{"compound": "SrPd2P2", "space_group": "I4/mmm", "method": "r2SCAN", "DOS near E_F (about ±0.2 eV) [states/eV per atom]": 0.361}
{"compound": "rutile-type IrO2", "system": "(001) plane strained biaxially by -4.5%, remaining dimensions unchanged", "method": "PBE", "DOS near E_F (about ±0.2 eV) [states/eV per atom]": 0.436, "energy relative to the unstrained structure [meV atom⁻¹]": 88.91, "average of the two in-plane principal stresses (tension taken as positive) [GPa]": -31.70}
{"compound": "Fe2Co2Pt3", "space_group": "I4mm", "method": "EAM (force field)", "remark": "doubtful: it relaxed to a cell whose proportions differ from the given one's by over 8%", "bulk modulus B [GPa]": 208}
{"compound": "fcc Co", "expt.": "bulk modulus = 187 GPa (fcc)", "method": "PBE", "bulk modulus B [GPa]": 215}
{"compound": "Lu2ScInN4", "space_group": "I-4m2", "system": "under biaxial strain of -1.5% in the (110) plane", "method": "RPBE", "volume [Å³/atom]": 13.1}
{"compound": "ordered PbSe0.5Te0.5", "space_group": "R-3m", "expt.": "PbSe0.5Te0.5 (alloy, Fm-3m): band gap = 0.3 eV (300 K, optical gap)", "method": "PBE0@PBE", "computed minimum direct band gap [eV]": 1.303}
{"compound": "WAg", "space_group": "R-3m", "method": "PET-OMat-S (machine-learned potential)", "total energy with respect to the Cmmm structure [meV atom⁻¹]": -43.27}
{"compound": "HfSi2O6", "space_group": "C222", "system": "uniaxial [010] strain of +2%, laterally clamped", "method": "PBE", "energy relative to the unstrained structure [meV atom⁻¹]": 2.934, "longitudinal stress in uniaxial tension (+) or compression (−) [GPa]": 2.733}
{"compound": "rock-salt SrSe", "expt.": "smallest direct gap = 4.47 eV (NaCl structure, 2 K, at X)", "method": "PBEsol", "computed minimum direct band gap [eV]": 2.629}
{"compound": "ordered Hf0.25Zr0.75O2", "space_group": "R-3m", "method": "SevenNet-0 (machine-learned potential)", "volume [Å³/atom]": 11.3}
{"compound": "Y2Ge2O5", "space_group": "P-3m1", "method": "PBEsol0", "computed bandgap energy [eV]": 2.05}
{"compound": "Mn3Al", "space_group": "Fm-3m", "method": "PBE", "remark": "not the ground state", "magnetic moment per atom [μB per atom]": 0.72}
{"compound": "RhCo", "space_group": "Pm-3m", "method": "PBE", "enthalpy of formation [eV per atom]": 0.16}
{"compound": "Sr3HfZr2O9", "space_group": "P4/mmm", "system": "-1% strain applied along the [001] axis", "method": "HSE06@PBE", "computed bandgap energy [eV]": 5.24}
{"compound": "MnWSb2", "space_group": "P-3m1", "system": "at the lattice parameters of VWSb2", "method": "LAK", "total density of states (TDOS) at E_F [states/eV per atom]": 0.323, "highest spin magnetic moment among all atomic sites [μB]": 3.809}
{"compound": "Na3CuCl4", "space_group": "P-43m", "method": "PBE", "density ρ [g/cm3]": 2.083, "nearest-neighbor distance averaged over all atoms [Å]": 2.496, "cell parameter a [Å]": 6.025, "average Cl-site bond length (first coordination sphere) [Å]": 2.377}
{"compound": "GeSb2S2Te2", "space_group": "R3m", "system": "+3% biaxial strain in the (0001) plane", "method": "r²SCAN+rVV10", "remark": "without LO-TO splitting", "highest-frequency Γ mode without LO–TO splitting [1/cm]": 226}
{"compound": "Al6P5N", "space_group": "P31m", "system": "(0001) plane strained biaxially by +2.4%, remaining dimensions unchanged", "method": "PBEsol", "lowest optical phonon frequency at Γ (imaginary shown as negative) [1/cm]": 115.0, "orientationally averaged electronic relative permittivity ε_r,∞": 8.563, "polarization-averaged long-wavelength refractive index": 2.926}
{"compound": "RuRh4Al5", "space_group": "P4/m", "method": "r2SCAN", "remark": "doubtful: it includes the strain energy of another functional's geometry", "enthalpy of formation [eV per atom]": -1.13}
{"compound": "cubic double perovskite Sr2CrReO6", "system": "(001) plane strained biaxially by +1%, remaining dimensions unchanged", "method": "PBE", "remark": "doubtful", "nearest-neighbor distance averaged over all atoms [Å]": 2.140, "minimum first-shell coordination distance d_min of Sr [Å]": 2.797, "distance from Sr to its farthest first-shell neighbor [Å]": 2.810}
{"compound": "CuGaPCl", "space_group": "I2_12_12_1", "system": "under biaxial strain of -1% in the (100) plane", "method": "PBEsol", "energy relative to the unstrained structure [meV atom⁻¹]": 1.516, "average of the two in-plane principal stresses (tension taken as positive) [GPa]": -0.683}
{"compound": "SrAl6HfO12", "space_group": "C2", "system": "(001) plane strained biaxially by +1.5%, remaining dimensions unchanged", "method": "HSE06@PBE", "computed minimum direct band gap [eV]": 5.147}
{"compound": "Al4HfZrC5", "space_group": "R3m", "system": "-3% biaxial strain in the (0001) plane, other dimensions held", "method": "PET-MAD-S 1.6 (machine-learned potential)", "energy relative to the unstrained structure [meV atom⁻¹]": 34.37, "average of the two in-plane principal stresses (tension taken as positive) [GPa]": -16.50}
{"compound": "hcp Os", "system": "at a pressure of 6 GPa", "expt.": "Os (P63/mmc) at ambient pressure: volume = 13.98 Å³/atom (diffraction)", "method": "r2SCAN", "volume [Å³/atom]": 13.9}
{"compound": "ordered Cd0.75Zn0.25Se", "space_group": "Cm", "system": "(010) plane strained biaxially by +2%, remaining dimensions unchanged", "method": "GLLB-SC", "m_h* (harmonic average over directions) [m_e]": 0.274}
{"compound": "PtPdNi2Si2Ge2", "space_group": "Pm", "method": "r2SCAN", "enthalpy of formation [eV per atom]": -0.43}
{"compound": "LuGa2AlO6", "space_group": "R3", "method": "PBEsol", "density ρ [g/cm3]": 7.124, "nearest-neighbor distance averaged over all atoms [Å]": 1.936, "cell parameter a [Å]": 5.097, "c-axis lattice parameter [Å]": 13.60, "mean bond length between the Lu site and its 6 nearest neighbours [Å]": 2.229}
{"compound": "HfC", "space_group": "R3m", "method": "PBEsol", "volume [Å³/atom]": 15.5}
{"compound": "RhAl", "space_group": "Pm-3m", "system": "at the lattice parameters of CoAl", "method": "MACE-MPA-0 (machine-learned potential)", "VRH shear modulus G [GPa]": 187.5, "VRH-averaged elastic modulus E [GPa]": 482.4, "c11 [GPa]": 616.0, "c12 [GPa]": 256.7, "c44 [GPa]": 193.0, "ν_VRH": 0.286}
{"compound": "ZrP2S6", "space_group": "Fdd2", "system": "under biaxial strain of +2.4% in the (100) plane", "method": "HSE06@PBE", "computed bandgap energy [eV]": 3.11}
{"compound": "K2BaSi4", "space_group": "Ima2", "method": "HSE03", "computed minimum direct band gap [eV]": 1.651}
{"compound": "HfB2", "space_group": "P6/mmm", "system": "at the lattice parameters of NbB2", "method": "r2SCAN", "DOS near E_F (about ±0.2 eV) [states/eV per atom]": 0.088}